YPSe4 [P-1], under 0.5 GPa by r²SCAN+D3(BJ) -> mean atomic volume 26.3 A^3/atom
ScZrAl4 [F-43m] by r²SCAN -> electron-phonon resistivity at 300 K 16.7 uOhm cm
Mg2RuGa3 [R-3m] by HSE -> mean atomic volume 16.5 A^3/atom
HfSn4S3Se7 [P3m1] by rVV10 (remark: without LO-TO splitting) -> highest phonon wavenumber at q = 0 (without LO–TO splitting) 297 1/cm
Ti4TaV3Mn2 [Amm2], uniaxial strain ε = +2% along [100] by GGA-PBEsol -> computed band-gap energy 0.00 eV
delta-Al3Ni2, uniaxial strain ε = -3% along [11-20] by r²SCAN+rVV10 -> DOS within ~0.2 eV of EF 0.239 states/eV per atom
CuAl3 [C2/m] by PET-MAD-S 1.6 (machine-learned potential) -> formation energy -0.06 eV atom⁻¹
MgZnO2 [R3m] by GGA-PBEsol -> mean atomic volume 11.9 A^3/atom
ordered Ge0.3Si0.7 [Imm2], uniaxial strain ε = -0.5% along [010] by SevenNet-l3i5 (machine-learned potential) (remark: without LO-TO splitting) -> highest phonon wavenumber at q = 0 (without LO–TO splitting) 442 1/cm [experiment: Ge0.3Si0.7 (alloy, Fd-3m): highest zone-centre phonon 499 cm⁻¹ (film, Raman)]
δ-WN [P-6m2] by r²SCAN -> unit cell dimension a 2.854 Å, c lattice constant 2.906 Å, crystallographic density Dx 16.03 g/cc, avg. NN distance rNN 2.197 Å, mean W–neighbor distance (6 nearest neighbors) 2.197 Å [experiment: a = 2.893, c = 2.826 Å (simple hexagonal, 298 K), density 15.94 g/cm³ (hexagonal)]
ZnV2O6 [Amm2] by EV93 (remark: doubtful) -> hole effective mass (harmonic mean over directions) 1.752 m₀
Ba2AgAuO4 [C2/m] by AM05 -> hole effective mass (harmonic mean over directions) 1.356 m₀
Ag2SnGeBr6 [R3], -4.5% uniaxial strain along [0001], other dimensions held by HSE -> computed minimum direct energy gap 3.509 eV, E_strained − E_unstrained 2.597 meV per atom, uniaxial stress (tension positive) -0.563 GPa
TbSc4 [Fmmm] by GGA-PBEsol -> crystallographic density Dx 4.609 g/cc, avg. NN distance rNN 3.227 Å, unit cell dimension a 4.605 Å, unit cell dimension b 4.607 Å, c lattice constant 23.01 Å, average of the 12 shortest interatomic distances from the Tb site 3.291 Å
ordered Si0.5Sn0.375Ge0.125 [P1] by r²SCAN -> mean atomic volume 25.4 A^3/atom
Pb2AlTaO6 [P4/mmm] by GGA-PBEsol -> mean atomic volume 12.2 A^3/atom
CuInSn [R-3m] by r²SCAN+D3(BJ)-ATM -> mean atomic volume 21.1 A^3/atom
IrB [P6_3/mmc] by HSEsol -> computed band-gap energy 0.00 eV
Ir2CuAl4 [R-3m], shear strain of +2.25% between the [1-100] and [11-20] directions by r²SCAN -> avg. NN distance rNN 2.497 Å, minimum first-shell coordination distance d_min of Ir 2.466 Å, longest Ir bond length in the first coordination shell 2.910 Å
La4AlGa3 [Cm], +2% biaxial strain in the (001) plane by r²SCAN -> DOS within ~0.2 eV of EF 0.864 states/eV per atom, E_strained − E_unstrained 5.780 meV per atom, ⟨σ∥⟩ (tension positive) 1.568 GPa
BaSrAg2S2Se [Cm] by vdW-DF3-opt2 -> mean atomic volume 26.4 A^3/atom
Fe2AlV [Cmmm] by MACE-MPA-0 (machine-learned potential) -> mean atomic volume 11.7 A^3/atom
Rh2ZnAl [Fm-3m], [001] axis strained by +2%, remaining dimensions unchanged by SOGGA11 (remark: without LO-TO splitting) -> highest phonon wavenumber at q = 0 (without LO–TO splitting) 262 1/cm
ordered In0.25Al0.75Sb0.5P0.5 [P3m1] by HSE -> computed band-gap energy 0.82 eV